First-principles data

* YLa5Sb6 (C2/m): HSE06 density of states within about 0.4 eV of the Fermi level 0.094 states/eV per atom
* In4Sb3Se (I-42m), neutral indium antisite on the selenium site, cell size N_atoms = 32: PBEsol density of states within about 0.4 eV of the Fermi level 0.187 states/eV per atom
* Zn3BeS4 (P-43m), substitutional gallium on the zinc site, 1/12 substitution: evGW0@r²SCAN calculated widest gap near the Fermi level 2.622 eV, calculated gap between filled and empty levels 0.868 eV
* Sn7Ru3 (Im-3m), substitutional silver on the tin site (7-fold site), 1/28 substitution: HSE06 (remark: doubtful) substitution energy 1.8 eV
* Ta2WMo (P4mm), (110) surface, 9.0 Å film: PBEsol work function 4.7 eV
* Y2CoPdC (C2/m): PBEsol volume 17 Å³ per atom
* CuNa2N (P4/mmm): vdW-DF3-opt2 density of states within about 0.4 eV of the Fermi level 0.309 states/eV per atom
* AuAg3Ca2Ge2S4Se4 (P2): PBEsol0 calculated band gap 2.2 eV
* Zn3Rb6PTe5 (P-1), dopants far apart: r²SCAN+D3(BJ) (remark: doubtful: it includes the strain energy of another functional's geometry) interaction energy of the pair (negative for attraction) 0.017 eV
* NiPd2Te2 (Ibam), (010) facet, thickness t = 5.6 Å: r2SCAN surface energy 0.3 J/m²
* Pt2HfMgSb2 (I-42d), (110) facet, thickness t = 11.1 Å: r2SCAN mean distance to the nearest neighbour 2.672 Å, distance between the film's outermost nuclei 9.410 Å, shortest distance between two atoms 2.559 Å
* Be2Hf (P6/mmm), (11-20) surface, 3.8 Å film: MACE-MPA-0 (machine-learned potential) surface energy 2.2 J/m²
* Y3BiO4Se2 (Amm2): HSE06 calculated band gap 2.5 eV
* GaAgV4C2 (P-6m2), (11-20) facet, thickness t = 4.3 Å: WC density of states within about 0.2 eV of the Fermi level 0.571 states/eV per atom
* Mg2ZnO3, (001) film, about 13 Å thick ({100} on the underlying cubic axes): BLYP ionization potential 4.6 eV
* Cu11NiPt4 (Fmmm), neutral platinum antisite on the copper site (site 5 of 5), 32-atom supercell, referenced to the pure elements: BEEF-vdW (remark: doubtful: it includes the strain energy of another functional's geometry) formation energy 0.4 eV
* NiNbSi (Pnma): vdW-DF-cx density of states within about 0.4 eV of the Fermi level 0.620 states/eV per atom
* WYN3 (Cmcm), (001) facet, thickness t = 9.0 Å: HSE06 ionization potential 7.1 eV
* RuCrNb2N2 (P4mm): r2SCAN density of states within about 0.2 eV of the Fermi level 0.629 states/eV per atom
* RuNiCuAl2 (I4mm), (110) surface, 6.3 Å film: AM05 density of states within about 0.2 eV of the Fermi level 0.558 states/eV per atom
* marcasite-type NiSe2, (001) facet, thickness t = 5.4 Å: HSE06 calculated band gap 0.0 eV
* PtSr2H4 (I4/mmm), substitutional cobalt on the platinum site, 1/5 substitution: r²SCAN+rVV10 calculated widest gap near the Fermi level 0.267 eV, calculated gap between filled and empty levels 0.113 eV
* TiCaF6 (Fm-3m): PET-MAD-S 1.6 (machine-learned potential) volume 17 Å³ per atom [experiment: TiCaF6 (R-3m): volume 16.99 Å³/atom (diffraction)]
* KBr2 (C2/m): HSE06 calculated band gap 3.4 eV